NaBa₄B₃N₆ (space group Im3̄m) by r²SCAN -> cell length a 7.913 Å [experiment: a = 7.917 Å (X-ray diffraction)]
Y₃Pd₂Al₇ (space group R3̄m) by optB88-vdW -> density of states within about 0.4 eV of the Fermi energy 0.491 states/eV per atom